formula  space group  lab value  method  remark  result
normandite (NaCaMnTiSi2O8F)  -  -  r²SCAN+U  -  max. atomic moment 4.23 μB; magnetic polarization J 0.00 T; lowest energy among non-FM spin configurations, referenced to FM -2 meV per magnetic atom
Fe11Si5  Pm-3m  -  r2SCAN meta-GGA  the magnetic order is undecided  max. atomic moment 2.81 μB; magnetic polarization J 1.09 T; spin polarization ratio at the Fermi energy (absolute value) 39 %; lowest energy among non-FM spin configurations, referenced to FM 15 meV per magnetic atom
Ba5Cr5O14  P-3m1  ordered moment = 1.4 μB (5-layer polytype, for Cr, 5 K, neutron powder diffraction)  r²SCAN+U  -  max. atomic moment 2.33 μB; magnetic polarization J 0.00 T; lowest energy among non-FM spin configurations, referenced to FM -77 meV per magnetic atom
rhombohedral Mg2ScCr3Se8  R-3m, no. 166  -  r2SCAN meta-GGA  -  max. atomic moment 2.95 μB; magnetic polarization J 0.00 T; lowest energy among non-FM spin configurations, referenced to FM -2 meV per magnetic atom
FeGa2O4  Imma  -  r2SCAN meta-GGA  -  max. atomic moment 3.40 μB; magnetic polarization J 0.00 T; lowest energy among non-FM spin configurations, referenced to FM -27 meV per magnetic atom
monoclinic NdVO3  P2_1/m, no. 11  -  r²SCAN+U  4f moments left out  max. atomic moment 1.49 μB; magnetic polarization J 0.00 T; lowest energy among non-FM spin configurations, referenced to FM -17 meV per magnetic atom
TiNiSi-type MnNiSi  -  saturation moment per atom = 0.8733 μB (saturation magnetization)  r2SCAN meta-GGA  -  max. atomic moment 3.15 μB; magnetic polarization J 0.99 T; spin polarization ratio at the Fermi energy (absolute value) 10 %; lowest energy among non-FM spin configurations, referenced to FM 55 meV per magnetic atom
tetragonal Fe3Co4Ga  P4/mmm, no. 123  -  r2SCAN meta-GGA  -  max. atomic moment 3.07 μB; magnetic polarization J 1.91 T; spin polarization ratio at the Fermi energy (absolute value) 80 %; lowest energy among non-FM spin configurations, referenced to FM 241 meV per magnetic atom
monoclinic Y5Pd2  C2/c, no. 15  -  r2SCAN meta-GGA  the magnetic order is undecided  max. atomic moment 0.03 μB; magnetic polarization J 0.02 T; spin polarization ratio at the Fermi energy (absolute value) 13 %; lowest energy among non-FM spin configurations, referenced to FM 3 meV per magnetic atom
GdPdSi3  I4mm  -  r²SCAN+rVV10  the magnetic order is undecided  max. atomic moment 7.05 μB; magnetic polarization J 0.95 T; spin polarization ratio at the Fermi energy (absolute value) 7 %; lowest energy among non-FM spin configurations, referenced to FM 3 meV per magnetic atom
orthorhombic CaMoO3  -  -  r2SCAN meta-GGA  -  max. atomic moment 0.86 μB; magnetic polarization J 0.00 T; spin polarization ratio at the Fermi energy (absolute value) 0.00 %; lowest energy among non-FM spin configurations, referenced to FM -90 meV per magnetic atom
tetragonal Sm3MgMn4Si4  P4mm, no. 99  -  r2SCAN meta-GGA  4f moments left out  max. atomic moment 3.57 μB; magnetic polarization J 0.00 T; spin polarization ratio at the Fermi energy (absolute value) 0.00 %; lowest energy among non-FM spin configurations, referenced to FM -128 meV per magnetic atom
Mn3Al2B2  Cmmm  -  r2SCAN meta-GGA  -  max. atomic moment 2.97 μB; magnetic polarization J 0.00 T; spin polarization ratio at the Fermi energy (absolute value) 0.00 %; lowest energy among non-FM spin configurations, referenced to FM -45 meV per magnetic atom
rhombohedral TiCo4Ga3  R-3m, no. 166  -  r2SCAN meta-GGA  -  max. atomic moment 1.02 μB; magnetic polarization J 0.00 T; spin polarization ratio at the Fermi energy (absolute value) 0.00 %; lowest energy among non-FM spin configurations, referenced to FM -33 meV per magnetic atom
C15 CaNi2  -  -  r2SCAN meta-GGA  the magnetic order is undecided  max. atomic moment 0.25 μB; magnetic polarization J 0.10 T; spin polarization ratio at the Fermi energy (absolute value) 16 %; lowest energy among non-FM spin configurations, referenced to FM 3 meV per magnetic atom
triclinic Ca3Ru2O9  P-1, no. 2  -  r2SCAN meta-GGA  -  max. atomic moment 0.85 μB; magnetic polarization J 0.00 T; lowest energy among non-FM spin configurations, referenced to FM -21 meV per magnetic atom